Crystal; Space group; Case; Theory; Theoretical bandgap energy [eV]; measured
Ga2AlAs2Sb; I-4m2; -; WC; 0.22; -
LaZn; Pm-3m; -1.5% biaxial strain parallel to (110); r²SCAN; 0.00; unstrained LaZn (B2, Pm-3m): band gap 0 eV (a metal, no gap)
rock-salt MgSe; -; -; LDA; 1.72; MgSe (zinc blende, F-43m): band gap 4.05 eV (300 K)
cubic SrF2; Fm-3m; -; HSE06@PBE; 9.13; -
K; Im-3m; -2.4% equibiaxial strain in (110), other strain components zero; r²SCAN; 0.00; unstrained K (Im-3m): band gap 0 eV (a metal, no gap)
IrCuAl3; P3m1; -; r²SCAN; 0.00; -
BaMg2Sb2; P-3m1; -; LDA; 0.93; -
2H-SnS2; P-3m1; +0.8% biaxial strain in the (0001) plane; HSE06@PBE; 1.94; unstrained SnS2 (P-3m1): band gap 2.17 eV
Ag3OI; Pm-3m; -; PBEsol; 0.00; -
B1 BaSe; -; -; PBE0@PBE; 3.43; band gap 3.42 eV (NaCl type, single crystal, 2 K, indirect, X conduction band to Gamma valence band)
ZnO; F-43m; -3% biaxial strain parallel to (111); PBE+D3(BJ); 0.68; unstrained ZnO (zinc blende, F-43m): band gap 3.27 eV
CaYGeH; P-6m2; -; HSE06; 0.00; -